Calculated properties

Task: estimate the DFT (PBE) result for Ni$_2$Pd$_2$SiGe$_3$ [Pm, monoclinic] (-3% isotropic strain within the (001) plane).
Answer: lattice constant a 5.472 Å, lattice constant b 3.367 Å, lattice constant c 6.272 Å, density 8.279 g/cm³, mean distance to the nearest neighbour 2.383 Å and shortest distance from Ni to its first shell of neighbours 2.273 Å

Measurements on ZrO2 (monoclinic, P21/c) at ambient pressure find a smallest direct gap of 5.3 eV (electron energy loss spectroscopy).
Q: What does WC give for monoclinic ZrO$_2$ (at p = 16 GPa)?
A: The theoretical smallest direct gap is 4.293 eV.

Task: estimate the MACE-MPA-0 (machine-learned potential) result for TiRuIr2O8 [Pmmm].
Answer: volume 11.0 Å³ per atom

Task: estimate the r2SCAN meta-GGA result for AlCuSSe [Pmm2, orthorhombic].
Answer: volume 19.8 Å³ per atom

Task: estimate the GLLB-SC result for a free-standing 2D crystal of W$_3$S$_5$Se (uniaxially strained by +2.25% along a shortest lattice vector, transverse dimensions unchanged).
Answer: mean electron effective mass 0.29 electron masses

In experiments on unstrained TiS (P63/mmc), the volume is 15.18 Å³/atom (diffraction).
Q: What does PET-OMat-S (machine-learned potential) give for TiS [P6$_3$/mmc, hexagonal] (+0.8% strain applied along the [0001] axis)?
A: The volume is 14.8 Å³ per atom.

Task: estimate the DFT (PBEsol) result for AlTaO4 [P-4m2].
Answer: formation energy -2.84 eV per atom

Task: estimate the DFT (PBEsol) result for ordered CdSe$_{0.5}$Te$_{0.5}$ [R3m, rhombohedral] (-3.6% (0001) biaxial strain, out-of-plane dimension fixed).
Answer: mean in-plane stress, positive in tension -4.418 GPa